Simulation summary

quaternary Heusler MnCoNiSn (F-43m) was studied in LDA+SOC, where its net magnetization equals 1.16 μB per atom. In the lab, it shows a saturation moment per atom of 1.2 μB (5 K, magnetisation isotherm to 50 kOe). Within r2SCAN meta-GGA, TiMoCN (Pmm2, orthorhombic) is found to have a density of electronic states g(E) within roughly 0.2 eV on either side of the Fermi level of 0.629 states/eV per atom, a Fermi velocity averaged over the Fermi surface of 2.525 10⁵ m/s, a direction-averaged Drude plasma frequency of 3.682 eV and an orientation-averaged ρλ product of 11.35 10⁻¹⁶ Ω m². CaAuF5 (P-1) was studied in r2SCAN meta-GGA (remark: without LO-TO splitting), where its highest phonon wavenumber at q = 0 (without LO–TO splitting) equals 604 cm⁻¹. Ni2CuSn (I4/mmm, tetragonal) was studied in DFT (PBEsol) (remark: without LO-TO splitting), where its highest phonon wavenumber at q = 0 (without LO–TO splitting) equals 247 cm⁻¹. Within HSE06 hybrid DFT, Zn2Sn2As3Sb (C2) is found to have a V/N of 26.9 Å³ per atom. ReNb2S2Se4 (P3m1) was studied in rVV10, where its bulk elastic modulus equals 43 GPa. Within r2SCAN+SOC, A15 Nb3Ge (Pm-3n) (-1.5% uniaxial strain along [110]) is found to have a density of electronic states g(E) within roughly 0.2 eV on either side of the Fermi level of 1.234 states/eV per atom and a longitudinal stress in uniaxial tension (+) or compression (−) of -1.628 GPa. Ga2AlP2Sb (I-4m2) was studied in PET-OMAD-S (machine-learned potential), where its formation energy from the elements equals -0.31 eV atom⁻¹. Ir2Cd3 (P-3m1) was studied in DFT (PBEsol), where its bulk elastic modulus equals 133 GPa. Si5C (P-6m2, hexagonal) (-2% uniaxial strain along [1-100]) was studied in HSE06 hybrid DFT, where its calculated E_g equals 0.00 eV. Within rVV10, ScCo3Al2 (P4/mmm, tetragonal) (remark: doubtful: it includes the strain energy of another functional's geometry) is found to have a formation energy from the elements of -0.50 eV atom⁻¹. Within HSE06 hybrid DFT, Zn2STe (P3m1) (+2.4% biaxial strain in the (11-20) plane) (remark: without LO-TO splitting) is found to have a highest phonon wavenumber at q = 0 (without LO–TO splitting) of 314 cm⁻¹. Within r2SCAN meta-GGA, HfTa2O7 (Pa-3) is found to have a static k value of 8.4. Within r2SCAN meta-GGA, BeZnS2 (P-4m2, tetragonal) (+1.5% uniaxial strain along [001]) is found to have a strain averaged over the two transverse directions of -0.499 %. Within r2SCAN meta-GGA, TiNi2 (Fd-3m, cubic) (+1.6% uniaxial strain along [001], other dimensions held) is found to have a density of electronic states g(E) within roughly 0.2 eV on either side of the Fermi level of 1.187 states/eV per atom, an energy relative to the unstrained structure of 3.009 meV atom⁻¹ and a longitudinal stress in uniaxial tension (+) or compression (−) of 4.795 GPa. Within DFT-LDA, NbMo2Si6 (C222) (-2% biaxial strain in the (001) plane) is found to have a density of electronic states g(E) within roughly 0.2 eV on either side of the Fermi level of 0.305 states/eV per atom. Within GAM, BaMgTl2Cl6 (R-3, rhombohedral) is found to have a C13 of 16.18 GPa, a C33 of 28.19 GPa, a C44 of 7.83 GPa, a ν_H of 0.351, a speed of sound (longitudinal, polycrystalline) of 2.858 km/s and a transverse wave speed c_T in a polycrystalline solid of 1.370 km/s. Ag2ZnSn (I-4m2, tetragonal) was studied in r2SCAN meta-GGA, where its density of electronic states g(E) within roughly 0.2 eV on either side of the Fermi level equals 0.326 states/eV per atom, its Fermi velocity averaged over the Fermi surface equals 10.85 10⁵ m/s, its direction-averaged Drude plasma frequency equals 7.955 eV, its ab-plane unscreened plasma frequency equals 7.992 eV, its free-carrier plasma energy in the c direction equals 7.880 eV and its orientation-averaged ρλ product equals 9.457 10⁻¹⁶ Ω m². Within r2SCAN meta-GGA, orthorhombic copper germanium selenide (-1% biaxial strain in the (001) plane) is found to have a unit cell dimension a of 3.947 angstrom, a length of lattice vector b of 11.61 angstrom, a c-axis length of 5.607 angstrom, a density of 5.645 g/cm³, a ⟨d_NN⟩ of 2.380 angstrom and a d_min(Ge–first shell) of 2.369 angstrom. Experimentally, Cu2GeSe3 (Imm2) has a = 5.55 Å (on the paper's own axes). Experimentally, unstrained Cu2GeSe3 (Imm2) has a density of 5.57 g/cm³. FrBiF6 (R-3, rhombohedral) was studied in SOGGA, where its lowest q = 0 optical phonon frequency ν_opt (minus sign if imaginary) equals 48.79 cm⁻¹, its mean high-frequency relative permittivity equals 2.376, its long-wavelength index of refraction (isotropic average) equals 1.542 and its n_e − n_o equals 0.006. Within DFT (PBEsol), VNb2Rh3 (P4/mmm, tetragonal) is found to have a bulk elastic modulus of 247 GPa. orthorhombic Ag3Sn (-1.5% uniaxial strain along [010]) was studied in TM (remark: doubtful), where its density of electronic states g(E) within roughly 0.2 eV on either side of the Fermi level equals 0.252 states/eV per atom. In2Ni2BiSb (P-4m2) was studied in r2SCAN meta-GGA, where its density of electronic states g(E) within roughly 0.4 eV on either side of the Fermi level equals 0.415 states/eV per atom, its maximum zone-centre vibrational frequency of the computational cell equals 173.9 cm⁻¹ and its mixing energy relative to InNiSb and InNiBi in the F-43m structure equals 2.491 meV atom⁻¹. Within DFT (PBEsol), ordered Mg0.25Hg0.25Zn0.5Te (R3m, rhombohedral) is found to have a lowest q = 0 optical phonon frequency ν_opt (minus sign if imaginary) of 22.12 cm⁻¹ and a κ_lat ⊥ c at 300 K of 2.516 W m⁻¹ K⁻¹.